GeBiSbTe4 (space group I-4m2, no. 119), 1 GPa by GGA-PBE → unit-cell parameter a 6.139 Å, unit-cell edge length c 12.04 Å, crystallographic density Dx 6.690 g cm⁻³, average nearest-neighbor distance 3.022 Å, minimum first-shell distance around Sb 3.058 Å, distance from antimony to the furthest atom in its first coordination sphere 3.072 Å
PbSi11 (space group P3m1, no. 156) by GGA-PBEsol → formation enthalpy 0.12 eV atom⁻¹
Mo2SSe3, sheet, +3% uniaxial strain along a shortest lattice vector, other dimensions held by LAK → calculated electronic band gap 1.61 eV
Sr4ScNbSe8 (space group C2/m) by MACE-MPA-0 (machine-learned potential) (remark: without LO-TO splitting) → ω_max(Γ) 276 cm⁻¹
InGaSb2 (space group P3m1), -1.5% uniaxial strain along [1-100] by PET-OMAD-S (machine-learned potential) (remark: without LO-TO splitting) → ω_max(Γ) 201 cm⁻¹
NbCu (space group Pm-3m, no. 221) by LAK → avg. Fermi velocity vF 3.560 10⁵ m/s
SrBi2Ta2O9 (space group I4/mmm), -2% biaxial strain in the (001) plane by PET-OMAD-S (machine-learned potential) → strain energy Es 12.03 meV/atom, mean biaxial stress (tension positive) -7.429 GPa
TiRuAs (space group P-62m, no. 189), 2 GPa by SevenNet-l3i5 (machine-learned potential) → V/N 15.1 Å3/atom
Fe (space group Fm-3m, no. 225) by GGA-PBE → DOS near EF (about ±0.2 eV) 1.478 states/eV per atom, avg. Fermi velocity vF 3.766 10⁵ m/s, degree of spin polarisation around EF 13.28 %, arithmetic mean of the Voigt and Reuss shear moduli 141.7 GPa, E_Hill 348.8 GPa, energy relative to the body-centred cubic (bcc) structure 147.9 meV/atom; vs experiment: Fe (α, Im-3m): shear modulus = 81.4 GPa, Young's modulus = 200 GPa
WPt (space group Cmmm, no. 65), same cell size and shape as WAg by GGA-PBE → average nearest-neighbor distance 2.704 Å, mean distance between the platinum site and the 14 closest atoms 2.993 Å
ZrTaC2 (space group Fd-3m, no. 227) by PW91 → calculated electronic band gap 0.00 eV
double perovskite La2NiRuO6 by r²SCAN → maximum local spin moment 1.600 μB
Bi2AlFeO6 (space group R3), +3% uniaxial strain along [0001] by WC (remark: not the ground state) → maximum local spin moment 3.698 μB, strain energy Es 5.297 meV/atom, tension-positive uniaxial stress 4.663 GPa
Cd4SeSTe2 (space group Pm, no. 6), ε_biax = -1.2% in the (001) plane by r²SCAN → calculated lowest direct bandgap 0.538 eV
Cs3MnF5 (space group P4/mbm) by PBE+U → total magnetic moment per atom 0.56 μ_B/atom
Al6PAs3Sb2 (space group P3m1, no. 156), 4 GPa by r²SCAN → electron effective mass 0.36 mₑ
Ga2PAs (space group Pmn21) by rSCAN → calculated electronic band gap 1.61 eV; vs experiment: Ga2PAs (alloy, F-43m): band gap = 2.0 eV (300 K)
HfMoSi (space group Pnma, no. 62), ε_biax = +1.5% in the (001) plane by GGA-PBEsol → calculated electronic band gap 0.00 eV
PbTiO4 (space group Cmmm), +2.4% biaxial strain in the (001) plane by LDA → calculated electronic band gap 0.70 eV
CoAgCu3 (space group I4mm, no. 107), ε_biax = +0.8% in the (001) plane by GGA-PBEsol → out-of-plane strain normal to (001) -1.230 %
CdCuAl4O8 (space group F-43m, no. 216), ε_biax = +2% in the (001) plane by SevenNet-0 (machine-learned potential) → V/N 10.4 Å3/atom
NiAl2B6 (space group R-3m) by GGA-PBE → formation enthalpy -0.01 eV atom⁻¹
WVN2 (space group P63/mmc) by PET-OMat-S (machine-learned potential) (remark: without LO-TO splitting) → ω_max(Γ) 666 cm⁻¹
Cu3AsP2Cl2 (space group Fmm2, no. 42), 6 GPa by GGA-PBE → DOS near EF (about ±0.2 eV) 0.284 states/eV per atom
cubic double perovskite Pb2ScTaO6 by SevenNet-l3i5 (machine-learned potential) → V/N 13.8 Å3/atom
CdMn2Te3 (space group P3m1, no. 156), ε_[0001] = +2%, uniaxial by MACE-MPA-0 (machine-learned potential) → V/N 26.3 Å3/atom
KLiTa2O6 (space group R3m, no. 160) by LDA → electron effective mass 1.34 mₑ
SnAs2CSe5 (space group P3m1, no. 156) by LDA → formation enthalpy 0.42 eV atom⁻¹
ordered Al0.25In0.75P (space group P-43m, no. 215), ε_[110] = +2%, uniaxial by HSE06@PBE → calculated electronic band gap 1.86 eV; vs experiment: Al0.25In0.75P (alloy, P63mc): band gap = 2.05 eV (nanostructure, 300 K, cathodoluminescence)
InBi (space group Fm-3m) by GGA-PBEsol → DOS near EF (about ±0.2 eV) 0.636 states/eV per atom, avg. Fermi velocity vF 10.89 10⁵ m/s
tetragonal double perovskite Sr2CdWO6, 10 GPa by LAK → V/N 13.2 Å3/atom
In2GaAlP4 (space group P3m1, no. 156) by LDA (remark: doubtful: it includes the strain energy of another functional's geometry) → formation enthalpy -0.31 eV atom⁻¹